Simulation summary

We ran DFT-PBE on the copper oxide CuO in P4_2/mmc (+2% uniaxial deformation along [100], cell otherwise fixed) and found that its N(E) within ~0.2 eV of EF is 0.561 states/eV per atom, its average vF is 2.935 10⁵ m/s, its strain energy is 2.499 meV atom⁻¹ and its tension-positive uniaxial stress is 3.780 GPa.
We ran DFT-r2SCAN on L12 ScGa3 and found that its N(E) within ~0.2 eV of EF is 0.422 states/eV per atom and its average vF is 6.313 10⁵ m/s.
We ran DFT-r2SCAN on intermetallic CaAg in Cmcm (+0.5% biaxial strain parallel to (001)) and found that its N(E) within ~0.2 eV of EF is 0.564 states/eV per atom, its average vF is 5.828 10⁵ m/s, its strain energy is 0.170 meV atom⁻¹ and its average in-plane stress (σxx + σyy)/2 (tensile > 0) is 0.277 GPa.
When intermetallic CaLa2HfZn4 in R-3m is calculated with DFT (LDA), the N(E) within ~0.2 eV of EF is 0.962 states/eV per atom.
When MnGaSe2Br in P2/m is calculated with DFT-PBEsol (remark: not the ground state), the N(E) within ~0.2 eV of EF is 0.217 states/eV per atom, the degree of spin polarisation around EF is 20.10 % and the highest spin magnetic moment among all atomic sites is 4.209 μB.
We ran PBE+SOC on intermetallic LuAg2In in Fm-3m and found that its N(E) within ~0.2 eV of EF is 0.333 states/eV per atom and its average vF is 7.647 10⁵ m/s.
We ran DFT-r2SCAN on fluorite-type Al2Cu in Fm-3m (-3% equibiaxial strain in (001), other strain components zero) and found that its N(E) within ~0.2 eV of EF is 0.262 states/eV per atom, its average vF is 11.72 10⁵ m/s, its strain energy is 23.59 meV atom⁻¹ and its average in-plane stress (σxx + σyy)/2 (tensile > 0) is -8.636 GPa.
We ran RPBE on Ru in Fm-3m and found that its N(E) within ~0.2 eV of EF is 1.133 states/eV per atom and its average vF is 6.542 10⁵ m/s.
We ran rSCAN on intermetallic Nb3Ga2 in P4/mbm and found that its N(E) within ~0.2 eV of EF is 0.379 states/eV per atom.
Experimentally, CuF2 (monoclinic distorted rutile, P21/c) has an ordered moment of 0.75 μB (for Cu, neutron powder diffraction). When CuF2 in P42/mnm is calculated with DFT-PBEsol, the N(E) within ~0.2 eV of EF is 0.424 states/eV per atom, the degree of spin polarisation around EF is -97.73 % and the highest spin magnetic moment among all atomic sites is 0.736 μB.
When L11 NiCu is calculated with DFT-PBE (remark: doubtful), the N(E) within ~0.2 eV of EF is 0.804 states/eV per atom.
When a freestanding sheet of ReSSe is calculated with DFT-r2SCAN (remark: doubtful: the run may have ended in a false, metastable or unconverged electronic or spin state), the N(E) within ~0.2 eV of EF is 0.974 states/eV per atom and the average in-plane Young's modulus Y2D is 57.00 N/m.
We ran DFT-r2SCAN on the zirconium vanadium telluride ZrVTe8 in P422 and found that its N(E) within ~0.2 eV of EF is 0.225 states/eV per atom, its degree of spin polarisation around EF is 12.71 % and its highest spin magnetic moment among all atomic sites is 1.407 μB.
We ran DFT-PBE on the zirconium titanium vanadium nitride ZrTi2V2N5 in Immm and found that its N(E) within ~0.2 eV of EF is 0.612 states/eV per atom.
When intermetallic TiVAl2 in P4/mmm is calculated with DFT-PBE, the N(E) within ~0.2 eV of EF is 0.781 states/eV per atom and the average vF is 3.657 10⁵ m/s.
When the lutetium niobium zirconium hydride LuNbZr2H6 in Amm2 (pressurized to 1.5 GPa) is calculated with optB88-vdW, the N(E) within ~0.2 eV of EF is 0.527 states/eV per atom.